Task: estimate the GLLB-SC result for wurtzite InP (space group P63mc).
Answer: calculated bandgap energy 1.45 eV
In experiments on InP (P63mc), the band gap is 1.42 eV (nanostructure, 300 K, photoluminescence).

Task: estimate the HSE06@PBE result for the (10-10) surface plane of wurtzite aluminum nitride (t_film = 13.5 Å).
Answer: calculated bandgap energy 4.03 eV
As measured, bulk AlN (2H, P63mc) has a band gap of 6.05 eV (direct).

Q: What does r2SCAN give for monoclinic HfTiGeSiO8 (space group Pm, monoclinic)?
A: The calculated bandgap energy is 2.30 eV.

Q: What does PBE0 give for In3Ga2P3As2 (space group Imm2)?
A: The calculated bandgap energy is 2.01 eV.

Q: What does revPBE+D3(BJ) give for the (11-20) surface plane of hexagonal CaCuP (space group P6_3/mmc, hexagonal) (t_film = 6.1 Å)?
A: The calculated bandgap energy is 0.38 eV.
In experiments on CaCuP (hexagonal, planar Cu-P sheets, P63/mmc), the optical gap is 2.5 eV (film, optical transmission and reflection).

Q: What does HSE06 give for the (11-20) surface of CdZnTe2 (space group P3m1) (8.8 Å film)?
A: The calculated bandgap energy is 2.68 eV.

Q: What does PBEsol give for a (10-10)-oriented slab of BaMg2 (ca. 11 Å thick)?
A: The calculated bandgap energy is 0.00 eV.

Q: What does LDA give for tetragonal Nb2Cr2CN (space group P4mm, tetragonal)?
A: The calculated bandgap energy is 0.00 eV.

Q: What does r²SCAN+D3(BJ) give for a freestanding sheet of monoclinic gallium telluride (space group C2/m, monoclinic) (2 monolayers)?
A: The calculated bandgap energy is 1.66 eV.
Experiment gives GaTe (C2/m) a band gap of 1.67 eV (nanostructure, 4 layers, room-temperature photoluminescence peak).

Q: What does LDA give for the (111) surface plane of cubic cuprous oxide (space group Pn-3m, cubic) (t_film = 7.2 Å)?
A: The calculated bandgap energy is 0.68 eV.
Experimentally, bulk Cu2O (Pn-3m) has a band gap of 2.1 eV (298 K).

Task: estimate the GLLB-SC result for the (010) surface of GaAlSb2 (space group Pmc21) (15.2 Å film).
Answer: calculated bandgap energy 1.13 eV

Task: estimate the HSE06@PBE result for rhombohedral AlGa3H12 (space group R-3m, rhombohedral).
Answer: calculated bandgap energy 1.66 eV

Q: What does PBEsol give for the (010) surface plane of monoclinic lanthanum tantalate (space group P2/c, monoclinic) (t_film = 11.3 Å)?
A: The calculated bandgap energy is 3.85 eV.

Q: What does GLLB-SC give for monoclinic zirconium titanate (space group P2_1/m, monoclinic)?
A: The calculated bandgap energy is 4.93 eV.
Experiment gives ZrTiO4 (alloy, Pbcn) a band gap of 3.65 eV (diffuse reflectance at room temperature).

Q: What does PBE0@PBE give for wurtzite CdTe (space group P63mc)?
A: The calculated bandgap energy is 2.21 eV.
In experiments on CdTe (P63mc), the band gap is 1.47 eV (film, UV-Vis absorption).

Task: estimate the HSE03 result for the (001) surface plane of monoclinic palladium diantimonide (space group C2/c, monoclinic) (t_film = 9.0 Å).
Answer: calculated bandgap energy 0.00 eV
Experimentally, bulk PdSb2 (Pa-3) has a band gap of 0 eV (a metal, no gap).